First-principles data

Within PBE+D4, fluorite-type AuGa2 (-1.5% uniaxial strain along [001]) is found to have a V/N of 19 A^3/atom. Experimentally, unstrained AuGa2 (Fm-3m) has a volume of 18.57 Å³/atom (diffraction).
Within WC, zinc-blende CdS (space group F-43m) is found to have a V/N of 24 A^3/atom. Experiment gives it a volume of 24.81 Å³/atom (diffraction).
Ruddlesden-Popper strontium orthotitanate (-1% uniaxial strain along [001]) was studied in DFT (PBEsol), where its V/N equals 13 A^3/atom. In the lab, unstrained Sr2TiO4 (I4/mmm) shows a volume of 13.58 Å³/atom (diffraction).
Within DFT-LDA, B1 zinc oxide is found to have a V/N of 9 A^3/atom. Experiment gives ZnO (P63mc) a volume of 11.90 Å³/atom (293 K, diffraction).
NaSbSe2 (space group R-3m) was studied in DFT (PBE), where its V/N equals 26 A^3/atom.
gray antimony (Sb) (-1% uniaxial strain along [1-100]) was studied in DFT (PBEsol), where its V/N equals 30 A^3/atom. Experimentally, unstrained Sb (R-3m) has a volume of 30.21 Å³/atom (299 K, diffraction).
MgGeO3 (magnesium metagermanate) (space group R-3c) was studied in PBEsol+D3(BJ), where its V/N equals 11 A^3/atom. Measurements on MgGeO3 (C2/c) find a volume of 10.88 Å³/atom (293 K, diffraction).
Within PET-OMAD-S (machine-learned potential), Mg4Rh3Au (space group Im-3m) is found to have a V/N of 15 A^3/atom.
Within r2SCAN meta-GGA, ZrTaCu2 (space group P-6m2) is found to have a V/N of 16 A^3/atom.
NaZnAs (space group P4/nmm) (-1.5% biaxial strain in the (001) plane) was studied in PET-MAD-S 1.6+D3(BJ) (machine-learned potential), where its V/N equals 19 A^3/atom.
MgZnO2 (space group P-6m2) (-1% biaxial strain in the (0001) plane) was studied in PET-MAD-S 1.6 (machine-learned potential), where its V/N equals 11 A^3/atom.
Within MACE-MPA-0 (machine-learned potential), PtCu2Al (space group Fm-3m) is found to have a V/N of 14 A^3/atom.
Within r2SCAN meta-GGA, α′-Ag3In (-1% biaxial strain in the (001) plane) (remark: doubtful: the k-mesh, or the interpolation on it, may be too coarse) is found to have a V/N of 18 A^3/atom. In experiments on unstrained Ag3In (Pm-3m), the volume is 17.79 Å³/atom (diffraction).
LiI (lithium iodide) (space group P6_3/mmc) was studied in PET-OMAD-S (machine-learned potential), where its V/N equals 25 A^3/atom. As measured, LiI (Fm-3m) has a volume of 27.00 Å³/atom (diffraction).
B3 beryllium selenide was studied in DFT (PBEsol), where its V/N equals 17 A^3/atom.
Within DFT (PBEsol), cubic perovskite cesium calcium bromide is found to have a V/N of 36 A^3/atom.
TiVSi2 (space group P4/mmm) was studied in DFT (PBEsol), where its V/N equals 15 A^3/atom.
PdAgSnSb (space group P3m1) was studied in DFT (PBE), where its V/N equals 23 A^3/atom.
Within r2SCAN meta-GGA, zinc-blende gallium arsenide (space group F-43m) (at 0.5 GPa) is found to have a V/N of 23 A^3/atom. As measured, GaAs (F-43m) at ambient pressure has a volume of 22.59 Å³/atom (diffraction).
HfTi3C4 (space group Pm-3m) was studied in DFT (PBE), where its V/N equals 11 A^3/atom.
Within DFT (PBE), Zr3TiN4 (space group Pm-3m) is found to have a V/N of 12 A^3/atom.
Within DFT (PBEsol), zinc-blende SnGe is found to have a V/N of 29 A^3/atom.
zinc-blende silicon carbide was studied in MS2, where its V/N equals 10 A^3/atom. Experiment gives it a volume of 10.35 Å³/atom (diffraction).
Within DFT (PBEsol), cubic titanium carbide is found to have a V/N of 10 A^3/atom. Measurements on TiC (Fm-3m) find a volume of 10.13 Å³/atom (diffraction).